* PtRhCu2 (I4/mmm): r2SCAN θD^el 293.1 K
* RbLiO (P4/nmm): PBEsol0 computed band gap Eg 2.97 eV
* hcp Ag (P6_3/mmc), under uniaxial strain of +1% in the [1-100] direction: EAM (force field) (remark: without LO-TO splitting) highest phonon wavenumber at q = 0 (without LO–TO splitting) 172 cm-1
* Al2WTi (P4/mmm): PBE computed band gap Eg 0.00 eV
* Zn3CdS4 (Cm): PBEsol ΔHf -0.74 eV/atom
* VTaTiC2 (R3m): PBEsol ΔHf -0.66 eV/atom
* delafossite AgInO2 (R-3m), -0.5% biaxial strain in the (0001) plane: SCAN CBM effective mass 0.32 m0
* Mg3STe2 (I-4m2): PBEsol VRH shear modulus G 12.70 GPa, aggregate Young's modulus Y (VRH) 34.59 GPa, elastic stiffness c11 65.77 GPa, elastic stiffness c12 27.99 GPa, elastic stiffness c13 37.16 GPa
* AlAg2Ti (P4mm): LDA ΔHf -0.18 eV/atom
* CsI (Fm-3m): PBEsol cell parameter a 7.650 angstrom, crystal density 3.855 g cm⁻³, ⟨dNN⟩ 3.825 angstrom, mean nearest-neighbour (NN) distance of cesium for a coordination number of 6 3.825 angstrom; vs experimental value: a = 7.66 Å (β, rock-salt); CsI (Pm-3m): density = 4.52 g/cm³ (single crystal, 293 K)
* antifluorite Na2Se, at p = 0.5 GPa: vdW-DF (remark: doubtful) harmonic average of the effective mass of holes over crystal directions 0.843 m0
* Zn3STe2 (I-4m2): PET-OMAD-S (machine-learned potential) elastic stiffness c44 34.42 GPa, νH 0.292, polycrystalline longitudinal sound velocity 4.116 km s⁻¹, transverse wave speed cT in a polycrystalline solid 2.231 km s⁻¹, θD^el 253.9 K
* B2AsSb (P-4m2), (100) in-plane biaxial strain of +1%: PBEsol mean atomic volume 16.0 Å³ per atom
* Cd2ZnSeTe2 (I-4m2): Stillinger-Weber (force field) lowest ω_opt(Γ) (< 0 if imaginary) 64.08 cm-1
* YGaN2 (P-4m2), -1% biaxial strain in the (001) plane: PET-OMAD-S (machine-learned potential) mean atomic volume 14.3 Å³ per atom
* GaAlN2 (R-3m), +1.6% uniaxial strain along [0001], other dimensions held: PBE strain energy Es 3.858 meV per atom, uniaxial normal stress (compression negative) 8.696 GPa
* marcasite-type FeSe2, at p = 6 GPa: PBEsol cell parameter a 4.658 angstrom, lattice parameter b 5.625 angstrom, length of lattice vector c 3.503 angstrom, crystal density 7.734 g cm⁻³, ⟨dNN⟩ 2.298 angstrom, shortest bond length from Fe to its first coordination sphere 2.298 angstrom; vs experimental value: FeSe2 (Pnnm): a = 4.788, b = 5.778, c = 3.582 Å (198 K, diffraction, on the paper's own axes); FeSe2 (ferroselite, Pnnm) at ambient pressure: density = 7.134 g/cm³ (298 K, X-ray cell volume)
* MgHgS2 (P3m1): PBEsol mean atomic volume 24.0 Å³ per atom
* elpasolite BiAgCs2Br6, at p = 3 GPa: PBEsol lowest ω_opt(Γ) (< 0 if imaginary) -28.02 cm-1
* delafossite InCuO2 (R-3m): PBEsol cell parameter a 3.310 angstrom, length of lattice vector c 17.31 angstrom, crystal density 6.381 g cm⁻³, ⟨dNN⟩ 1.915 angstrom, mean nearest-neighbour (NN) distance of indium for a coordination number of 6 2.185 angstrom; vs experimental value: a = 3.292, c = 17.388 Å (delafossite)
* Ga2HgSe4 (I-4), using the HgGa2S4 cell parameters: r2SCAN+D3(BJ) CBM effective mass 0.15 m0
* ScAlN2 (R3m): rSCAN CBM effective mass 1.90 m0
* K4ZnP2 (R-3m): PET-OMAD-S (machine-learned potential) VRH shear modulus G 8.26 GPa, aggregate Young's modulus Y (VRH) 21.44 GPa, elastic stiffness c11 31.31 GPa, elastic stiffness c12 11.25 GPa, elastic stiffness c13 7.98 GPa, elastic stiffness c33 42.62 GPa
* RhRu (P-3m1): r2SCAN mean atomic volume 13.6 Å³ per atom
* KI (Fm-3m): PBEsol VRH shear modulus G 6.25 GPa, aggregate Young's modulus Y (VRH) 16.09 GPa, elastic stiffness c11 31.12 GPa, elastic stiffness c12 3.46 GPa, elastic stiffness c44 3.43 GPa; vs experimental value: shear modulus = 6.21 GPa, Young's modulus = 14 GPa, C11 = 27 GPa (NaCl type, single crystal), C12 = 4.3 GPa (adiabatic), C44 = 3.7 GPa (cubic, single crystal, 298 K)
* beta1-Ni3Si, at p = 6 GPa: PBEsol (remark: doubtful) near-Fermi-level density of states (DOS, window half-width ≈ 0.2 eV) 0.445 states/eV per atom
* Cu2Li (P6/mmm): r2SCAN elastic stiffness c13 26.70 GPa, elastic stiffness c33 205.9 GPa, elastic stiffness c44 4.85 GPa, direction-averaged ωp 7.905 eV, basal-plane Drude plasma energy ħω_p 7.476 eV, Drude ħω_p (c-axis component) 8.699 eV
* ZnSiN2 (R-3m): LDA computed min. direct gap 2.741 eV
* TaNbN2 (P-3m1): r2SCAN electron-phonon resistivity at 300 K 21.7 micro-ohm cm
* AuLaGe (P6_3mc), (0001) in-plane biaxial strain of +0.75%: LDA mean atomic volume 22.6 Å³ per atom; vs experimental value: unstrained AuLaGe (P63mc): volume = 23.45 Å³/atom (diffraction)
* B1 ScS: PBEsol B0 111 GPa
* 6H-SiC (P6_3mc), under uniaxial strain of +1.5% in the [0001] direction: PET-OMat-S (machine-learned potential) directionally averaged lattice thermal conductivity κL at 300 K 292.7 W/mK, lattice contribution to the thermal conductivity normal to the c axis at 300 K 328.0 W/mK, κL along the c axis at 300 K 222.0 W/mK, average lattice thermal conductivity of the isotopically pure crystal at 300 K 327.7 W/mK; vs experimental value: unstrained SiC (6H, P63mc): thermal conductivity = 4.9 W/(cm K) (298 K), thermal conductivity = 4.9 W/(cm K) (in the basal plane, 298 K), thermal conductivity = 273 W/(m K) (single crystal, along c, 300 K, semi-insulating)